Computed values

| Crystal | Space group | System | Method | Remark | Result | observed |
|---|---|---|---|---|---|---|
| Ti<sub>3</sub>Li | No. 123 | - | DFT (r2SCAN) | without LO-TO splitting | ω<sub>max</sub>(Γ) 312 cm⁻¹ | - |
| CsNaLiP | R3m | - | B3PW91 | - | computed VBM–CBM gap 1.14 eV | - |
| AgAu<sub>5</sub>Ga<sub>2</sub> | No. 139 | - | HISS | doubtful: it relaxed to a cell whose proportions differ from the given one's by over 8% | cell volume per atom 17.1 A^3/atom | - |
| BaAlAgGe<sub>2</sub> | No. 119 | same cell size and shape as BaMgAgGe<sub>2</sub> | BEEF-vdW | - | DOS near E<sub>F</sub> (about ±0.2 eV) 0.471 states/eV per atom | - |
| MgZnO<sub>2</sub> | No. 160 | at p = 4 GPa | DFT (r2SCAN) | doubtful: two programs disagree under PBEsol | birefringence (n<sub>e</sub> − n<sub>o</sub>) -0.030 | - |
| Al2NP | Pmc21 | -1% biaxial strain in the (010) plane | DFT (r2SCAN) | - | unit-cell parameter a 3.432 Å; b lattice parameter 6.085 Å; unit cell dimension c 5.561 Å; theoretical density 2.829 g/cc; mean nearest-neighbour distance 2.016 Å; shortest Al–neighbor distance in the first coordination shell 1.904 Å | - |
| Be<sub>4</sub>ZnCdSe<sub>6</sub> | No. 1 | - | rSCAN | - | hole effective mass (harmonic mean over directions) 0.381 m_e | - |
| Rb<sub>2</sub>NiO<sub>2</sub> | No. 139 | - | BEEF-vdW | - | cell volume per atom 24.5 A^3/atom | volume = 22.82 Å³/atom (diffraction) |
| SiGe<sub>4</sub>C | No. 119 | at p = 3 GPa | hybrid DFT (HSE06) | - | cell volume per atom 17.8 A^3/atom | - |
| ZnN6 | C2 | -2.4% biaxial strain in the (001) plane | DFT (r2SCAN) | without LO-TO splitting | ω<sub>max</sub>(Γ) 2238 cm⁻¹ | - |
| rock-salt NbC | - | ε<sub>biax</sub> = +2% in the (110) plane | hybrid DFT (HSE06) | doubtful | energy relative to the unstrained structure 16.99 meV per atom | - |
| NaBO<sub>2</sub> | No. 122 | - | MACE-MPA-0 (machine-learned potential) | - | G<sub>Hill</sub> 93.19 GPa; E<sub>VRH</sub> 232.5 GPa; elastic modulus C<sub>11</sub> 313.3 GPa; elastic modulus C<sub>12</sub> 64.25 GPa; elastic modulus C<sub>13</sub> 108.1 GPa; elastic modulus C<sub>33</sub> 204.6 GPa | - |